crystal	symmetry	case	functional	remark	result	expt.
Ca1 Ge1 P2	I-42d	-	DFT-LDA	doubtful: it includes the strain energy of another functional's geometry	E_form -0.5 eV per atom	-
GaBNP	Pmc21	-	HSE06 hybrid DFT	doubtful: it includes the strain energy of another functional's geometry	E_form -0.3 eV per atom	-
Ag1 Al1 Zr1	P-6m2	-	MACE-MPA-0 (machine-learned potential)	-	C44 55.24 GPa; Poisson's ratio νH in the Hill approximation 0.261; longitudinal wave speed cL in a polycrystal 4.972 km s⁻¹; S-wave velocity of the polycrystalline material 2.829 km s⁻¹; elastic-constant Debye temperature TD 351.7 K	-
Al2 As2 Ga1 Sb1	I-4m2	-	TASK	-	hole effective mass (harmonic mean over directions) 0.232 m₀	-
Ca1 F6 Pb1	Fm-3m	under 2 GPa pressure	SevenNet-l3i5 (machine-learned potential)	-	V/N 20 Å³/atom	-
Bi1 Lu1 O3	R-3	under 6 GPa pressure	DFT (PBEsol)	-	V/N 14 Å³/atom	-
C1 V2	P-31m	-	PET-OMat-S (machine-learned potential)	-	V/N 11 Å³/atom	C1 V2 (Pbcn): volume 10.99 Å³/atom (diffraction)
Cu2 Hg1 S4 Sn1	I-42m	+1.5% equibiaxial strain in (001), other strain components zero	HSE06 hybrid DFT	-	theoretical minimum direct energy gap 0.735 eV; strain-induced change in total energy 4.429 meV/atom; mean in-plane stress (negative in compression) 2.149 GPa	unstrained Cu2 Hg1 S4 Sn1 (I-42m): band gap 0.83 eV (powder, UV/Vis/NIR diffuse reflectance)
Hf2 Rh1 Ti3	R-3m	-	r2SCAN meta-GGA	-	V/N 18 Å³/atom	-
Dy4Ni4BiSb3	P-43m	-	DFT (PBEsol)	-	V/N 21 Å³/atom	-
Ag5 Ir2	C2/m	-	vdW-DF3-opt2	-	E_form 0.3 eV per atom	-
Ag1 Na1 S4 Sn1 Zn1	I-4	-	MACE-MPA-0 (machine-learned potential)	-	V/N 25 Å³/atom	-
As1 Cl1 Se1	P3m1	-	r2SCAN+D3(BJ)	-	lowest optical-branch frequency at the BZ center (negative for an imaginary mode) 93.60 cm^-1	-
Al2 As1 In3 Sb4	R3m	-	PET-MAD-S 1.6+D3(BJ) (machine-learned potential)	-	lowest optical-branch frequency at the BZ center (negative for an imaginary mode) 26.46 cm^-1	-
AgZnAlSe3	P1	-	r2SCAN meta-GGA	-	Γ-point frequency of the computational cell's topmost phonon branch 386.0 cm^-1	-
Pd1 Ti1 Zr1	P4/nmm	(001) in-plane biaxial strain of -1.6%	MACE-MPA-0 (machine-learned potential)	-	V/N 18 Å³/atom	-